{"compound": "trigonal AsCd2I", "space_group": "P3m1, #156", "method": "PET-OMat-S (machine-learned potential)", "remark": "without LO-TO splitting", "ω_max(Γ) [cm-1]": 122}
{"compound": "orthorhombic ordered SnZr0.5Ti0.5O3", "space_group": "Pmm2, #25", "method": "r2SCAN meta-GGA", "remark": "without LO-TO splitting", "ω_max(Γ) [cm-1]": 793}
{"compound": "NbSe2", "system": "sheet, +1% biaxial strain in its plane", "method": "GFN1-xTB (tight binding)", "remark": "without LO-TO splitting", "ω_max(Γ) [cm-1]": 257}
{"compound": "tetragonal ordered Cd0.5Zn0.5Te", "space_group": "P-4m2, #115", "system": "uniaxial strain ∥ [100]: -1.5%", "method": "MACE-MPA-0 (machine-learned potential)", "remark": "without LO-TO splitting", "ω_max(Γ) [cm-1]": 156}
{"compound": "trigonal AgAu3In", "space_group": "P3m1, #156", "method": "DFT-LDA", "remark": "without LO-TO splitting", "ω_max(Γ) [cm-1]": 184}
{"compound": "alpha-quartz SiO2", "space_group": "P3221", "system": "-3% biaxial strain in the (0001) plane", "method": "revPBE", "remark": "without LO-TO splitting", "ω_max(Γ) [cm-1]": 1096, "experiment": "unstrained SiO2 (P3221): highest zone-centre phonon 1157 cm⁻¹ (1.5 K, infrared reflectivity fit)"}
{"compound": "IrCu3Al8", "space_group": "C222", "method": "PET-OMAD-S (machine-learned potential)", "remark": "without LO-TO splitting", "ω_max(Γ) [cm-1]": 341}
{"compound": "tetragonal ordered Ge0.25Si0.75", "space_group": "P-4m2, #115", "method": "GFN1-xTB (tight binding)", "remark": "without LO-TO splitting", "ω_max(Γ) [cm-1]": 436, "experiment": "Ge0.25Si0.75 (diamond-type random alloy, Fd-3m): highest zone-centre phonon 502 cm⁻¹ (film, 300 K, Raman scattering)"}